Calculated properties

Q: What does rVV10 give for As₃PTe₆ (space group #6) (remark: without LO-TO splitting)?
A: The maximum zone-center phonon frequency (no LO-TO splitting) is 247 cm-1.

Task: estimate the DFT (PBEsol) result for silver cadmium indium selenide (AgCd₂InSe₄) (space group #121).
Answer: polycrystalline shear modulus in the Voigt-Reuss-Hill approximation 14.87 GPa, E_VRH 40.80 GPa, C11 64.58 GPa, C12 47.54 GPa, C13 47.15 GPa and C33 63.85 GPa

Task: estimate the DFT (PBEsol) result for MgLu3O (space group Pm-3m).
Answer: polycrystalline shear wave velocity 2.441 km s⁻¹ and ΘD (elastic) 295.8 K

Q: What does DFT (PBEsol) give for Fe3NiCo2 (space group Cmmm) (on the lattice of Fe3PtCo2) (remark: without LO-TO splitting)?
A: The maximum zone-center phonon frequency (no LO-TO splitting) is 266 cm-1.

Q: What does PET-MAD-S 1.6 (machine-learned potential) give for zinc-blende CdS (ε_biax = +3% in the (111) plane, all other strains zero)?
A: The strain energy per atom is 18.82 meV per atom and the average in-plane stress (tensile positive) is 3.690 GPa.

Q: What does DFT (PBEsol) give for barium strontium bismuth fluoride (BaSrBiF) (space group #129)?
A: The volume per atom is 31.7 Å3/atom.

Q: What does revM06 give for AgZnPO₄ (space group #82) ((001) in-plane biaxial strain of +1.6%)?
A: The theoretical direct band gap is 6.351 eV, the strain energy per atom is 1.106 meV per atom and the average in-plane stress (tensile positive) is 0.850 GPa.

Task: estimate the DFT (PBEsol) result for Al₂NP (space group #31).
Answer: ΘD (elastic) 581.9 K

Q: What does DFT (r2SCAN) give for Ti₂MoPt intermetallic (space group #225)?
A: The electronic density of states near the Fermi level (within about 0.2 eV) is 0.379 states/eV per atom and the ⟨vF⟩ is 3.467 10⁵ m/s.

Task: estimate the DFT (LDA) result for HfGeO₄ (space group #141).
Answer: harmonic average of the effective mass of holes over crystal directions 2.339 mₑ, polycrystalline shear modulus in the Voigt-Reuss-Hill approximation 93.96 GPa, E_VRH 247.9 GPa, C11 405.7 GPa, C12 87.78 GPa and C13 152.3 GPa

Task: estimate the rMS-RPBEl result for PdAgCu (space group P3m1).
Answer: theoretical band-gap energy 0.00 eV

Task: estimate the hybrid DFT (HSE06) result for cobalt hafnium tantalum silicide (Co₄HfTaSi₄) (space group #65).
Answer: volume per atom 12.6 Å3/atom

Task: estimate the TPSS result for KNO₂ (space group #8).
Answer: theoretical band-gap energy 2.71 eV

Q: What does DFT (LDA) give for Al3InNP2As (space group Pm)?
A: The volume per atom is 18.6 Å3/atom.

Task: estimate the rev-vdW-DF2 result for ordered Si₀.₇₅Ge₀.₂₅O₂ (space group #148).
Answer: formation energy -2.29 eV atom⁻¹

Task: estimate the MACE-MPA-0 (machine-learned potential) result for MnGa2Al6 (space group P-62m).
Answer: volume per atom 15.4 Å3/atom

Q: What does DFT (r2SCAN) give for CsPbBr3 (space group Cmcm)?
A: The theoretical band-gap energy is 3.17 eV.

Task: estimate the PBEsol+D3(BJ) result for CaZnGe (space group P63mc) (at 0.5 GPa).
Answer: electronic density of states near the Fermi level (within about 0.2 eV) 0.090 states/eV per atom

Q: What does HSE12s+SOC give for ruthenium platinum oxide (RuPtO₄) (space group #65) (remark: without LO-TO splitting)?
A: The maximum zone-center phonon frequency (no LO-TO splitting) is 816 cm-1.

Task: estimate the rVV10 result for HPbSeCl (space group C2/m) (-1.5% biaxial strain in the (001) plane).
Answer: strain energy per atom 0.301 meV per atom and average in-plane stress (tensile positive) -0.146 GPa

Task: estimate the DFT (r2SCAN) result for ordered Sn₀.₂₅Ge₀.₇₅ (space group #115) (under +2.25% shear between [110] and [001]).
Answer: electronic density of states near the Fermi level (within about 0.2 eV) 0.034 states/eV per atom, strain energy per atom 2.055 meV per atom and shear stress τ 1.146 GPa

Task: estimate the DFT (PBEsol) result for Fe5MoGe2 (space group P-4m2).
Answer: theoretical band-gap energy 0.00 eV

Task: estimate the DFT (r2SCAN) result for zinc zirconium oxide (Zn₂ZrO₄) (space group #74).
Answer: density 5.730 g cm⁻³, mean nearest-neighbor separation 2.028 Å, lattice parameter a 5.995 Å, lattice constant b 6.329 Å, c 8.737 Å and mean distance between the Zn site and its first-shell neighbors 2.083 Å

Q: What does DFT (PBEsol) give for PbO2 (space group I4/m) (-4.5% uniaxial strain along [110]) (remark: without LO-TO splitting)?
A: The maximum zone-center phonon frequency (no LO-TO splitting) is 604 cm-1.
Experimentally, unstrained PbO2 (P42/mnm) has a highest zone-centre phonon of 653 cm⁻¹ (Raman).